Computed values

Q: What does PBEsol give for CdGePAs (space group C2, No. 5)?
A: The calculated widest gap near the Fermi level is 0.259 eV and the calculated gap between filled and empty levels is 0.259 eV.

Q: What does r²SCAN+D3(BJ) give for In2Al4P5As (space group P3m1, No. 156)?
A: The calculated widest gap near the Fermi level is 1.720 eV and the calculated gap between filled and empty levels is 1.720 eV.

When AgGa0.5In0.5Te2 (alloy, I-42d) is measured, the band gap is 1.14 eV (film, optical absorption).
Q: What does r²SCAN give for Al substituting for In in Ag2InGaTe4 (space group I-42m) (1 in 4)?
A: The calculated widest gap near the Fermi level is 0.262 eV and the calculated gap between filled and empty levels is 0.262 eV.

Q: What does HSE06 give for an As-on-Se substitution (As_Se) in a sheet of Bi2S2Se (1-in-7 replacement)?
A: The calculated widest gap near the Fermi level is 1.051 eV, the calculated gap between filled and empty levels is 0.336 eV, the net spin moment of the cell is 1 μB and the largest spin moment on one atom is 0.372 μB.

Task: estimate the r²SCAN+rVV10 result for a Bi-on-S substitution (Bi_S) (site 3 of 3) in Y3MnAlS7 (space group P63, No. 173) (1-in-14 replacement) (remark: not the ground state).
Answer: calculated widest gap near the Fermi level 0.604 eV and calculated gap between filled and empty levels 0.604 eV

Q: What does HSE06 give for a neutral Br vacancy in CaInClBr2 (space group Cmcm) (30-atom cell)?
A: The calculated widest gap near the Fermi level is 2.395 eV, the calculated gap between filled and empty levels is 0.923 eV, the net spin moment of the cell is 1 μB and the largest spin moment on one atom is 0.134 μB.

Q: What does HSE06 give for Ga substituting for Cd in Cs2CdS2 (space group Ibam) (1 in 6)?
A: The calculated widest gap near the Fermi level is 2.449 eV, the calculated gap between filled and empty levels is 0.492 eV, the net spin moment of the cell is 1 μB and the largest spin moment on one atom is 0.240 μB.

Task: estimate the DD-RSH-CAM result for CdZnSnSe4 (space group I-4, No. 82).
Answer: calculated widest gap near the Fermi level 2.170 eV and calculated gap between filled and empty levels 2.170 eV

Q: What does r²SCAN give for Se substituting for S (site 1 of 2) in Cd2OS (space group Cm) (25% Se)?
A: The calculated widest gap near the Fermi level is 0.374 eV and the calculated gap between filled and empty levels is 0.374 eV.

Task: estimate the HSE06+D3(BJ) result for a Fe-on-Tc substitution (Fe_Tc) in α-technetium(III) chloride (1-in-6 replacement) (remark: doubtful: the cells may be in different spin or electronic states, so their differences needn't come from the stated change).
Answer: calculated widest gap near the Fermi level 0.874 eV, calculated gap between filled and empty levels 0.874 eV and largest spin moment on one atom 3.717 μB

Task: estimate the HSE06 result for a Nb-on-vanadium substitution (Nb_V) in Ag2VAsO6 (space group P-1, No. 2) (1-in-4 replacement).
Answer: calculated widest gap near the Fermi level 3.147 eV and calculated gap between filled and empty levels 3.147 eV

Q: What does HSE06+D3(BJ) give for an As-on-P substitution (As_P) (site 2 of 2) in HgP2 (space group Cm, No. 8) (1-in-24 replacement)?
A: The calculated widest gap near the Fermi level is 0.704 eV and the calculated gap between filled and empty levels is 0.704 eV.

Task: estimate the r²SCAN result for a neutral Se-on-Te antisite in KAcSeTe (space group R3m) (28-atom cell).
Answer: calculated widest gap near the Fermi level 2.481 eV and calculated gap between filled and empty levels 2.481 eV

In experiments on undoped PtS (P42/mmc), the optical gap is 0.8 eV (300 K, direct).
Q: What does r²SCAN give for Ni substituting for Pt (site 3 of 3) in PtS (space group P42/m) (1 in 16)?
A: The calculated widest gap near the Fermi level is 0.274 eV and the calculated gap between filled and empty levels is 0.274 eV.

Task: estimate the HSE06+D3(BJ) result for a neutral Ga vacancy in In2GaSe3 (space group C2/m) (36-atom cell).
Answer: calculated widest gap near the Fermi level 0.777 eV, calculated gap between filled and empty levels 0.759 eV, net spin moment of the cell 1 μB and largest spin moment on one atom 0.500 μB

Q: What does HSE06 give for Cu2MnZrS4 (space group Fmm2)?
A: The calculated widest gap near the Fermi level is 2.328 eV, the calculated gap between filled and empty levels is 2.328 eV and the largest spin moment on one atom is 4.343 μB.

Q: What does DD-RSH-CAM give for GaAl3BAs5 (space group R3m, No. 160)?
A: The calculated widest gap near the Fermi level is 0.905 eV and the calculated gap between filled and empty levels is 0.905 eV.

In experiments on undoped CuGaO2 (R-3m), the band gap is 2.55 eV (powder, optical absorption).
Q: What does HSE06 give for a vanadium-on-Ga substitution in delafossite copper(I) gallium oxide (dopant: V, 14.3%)?
A: The calculated widest gap near the Fermi level is 2.631 eV, the calculated gap between filled and empty levels is 2.631 eV, the net spin moment of the cell is 2 μB and the largest spin moment on one atom is 1.865 μB.

Task: estimate the HSE12s result for a neutral Sn-on-Pb antisite (Sn_Pb) (next to 6 Se) in Pb2Sn8Se5Te5 (space group P1, No. 1) (40-atom supercell).
Answer: calculated widest gap near the Fermi level 0.298 eV and calculated gap between filled and empty levels 0.298 eV

Task: estimate the r²SCAN result for a Sc-on-Nb substitution (Sc_Nb) in Ba3SrNb2O9 (space group P-3m1, No. 164) (1-in-4 replacement).
Answer: calculated widest gap near the Fermi level 2.409 eV and calculated gap between filled and empty levels 0.416 eV

Task: estimate the DD-r²SCANH result for a neutral Cd vacancy (site 3 of 5) in MgCd5S6 (space group P3m1) (48-atom cell).
Answer: calculated widest gap near the Fermi level 2.040 eV, calculated gap between filled and empty levels 0.437 eV, net spin moment of the cell 2 μB and largest spin moment on one atom 0.419 μB

Q: What does HSE06 give for Ge7S2Se3Te2 (space group Cm, No. 8)?
A: The calculated widest gap near the Fermi level is 0.364 eV and the calculated gap between filled and empty levels is 0.364 eV.

Task: estimate the GW (G₀W₀@r²SCAN) result for a Pb-on-Sn substitution (Pb_Sn) in Mg2SnSiP4 (space group I-4, No. 82) (1-in-8 replacement).
Answer: calculated widest gap near the Fermi level 2.142 eV and calculated gap between filled and empty levels 2.142 eV

Task: estimate the DD-r²SCANH result for Ag substituting for Cu in YCuO3 (space group Pbcm) (1 in 8).
Answer: calculated widest gap near the Fermi level 2.739 eV and calculated gap between filled and empty levels 2.739 eV

Q: What does HSE06 give for the neutral Te self-interstitial (Te_i) in Hg2Zn5Te7 (space group I-4m2, No. 119) (28-atom supercell)?
A: The calculated widest gap near the Fermi level is 1.248 eV and the calculated gap between filled and empty levels is 1.248 eV.

Q: What does M06-SX give for BeAg2SiSe4 (space group I-4)?
A: The calculated widest gap near the Fermi level is 2.693 eV and the calculated gap between filled and empty levels is 2.693 eV.

Q: What does GW (G₀W₀@r²SCAN) give for Bi3Sb3Se2Te7 (space group Cm)?
A: The calculated widest gap near the Fermi level is 0.688 eV and the calculated gap between filled and empty levels is 0.688 eV.

Task: estimate the r²SCAN0 result for Ta2VO6 (space group P42/mnm, No. 136) (remark: not the ground state).
Answer: calculated widest gap near the Fermi level 2.628 eV, calculated gap between filled and empty levels 2.628 eV and largest spin moment on one atom 2.388 μB

Experimentally, CrSi2 (P6222) has a band gap of 0.4 eV (hexagonal C40, quoted from earlier experiments).
Task: estimate the TPSS result for C40 chromium disilicide (space group P6222, No. 180).
Answer: calculated widest gap near the Fermi level 0.436 eV and calculated gap between filled and empty levels 0.436 eV

Task: estimate the HSE06+D3(BJ) result for Sn2Ge2SSe7 (space group P1, No. 1).
Answer: calculated widest gap near the Fermi level 0.717 eV and calculated gap between filled and empty levels 0.717 eV

Task: estimate the r²SCAN result for an Al-on-Mn substitution (Al_Mn) in FrMnCl3 (space group P63/mmc, No. 194) (1-in-6 replacement).
Answer: calculated widest gap near the Fermi level 2.095 eV and calculated gap between filled and empty levels 0.190 eV

When undoped CuInS2 (chalcopyrite, I-42d) is measured, the band gap is 1.43 eV.
Task: estimate the HSE06 result for a Nb-on-In substitution (Nb_In) in CuAu-ordered copper indium disulfide (space group P-4m2, No. 115) (1-in-8 replacement).
Answer: calculated widest gap near the Fermi level 1.070 eV and calculated gap between filled and empty levels 0.519 eV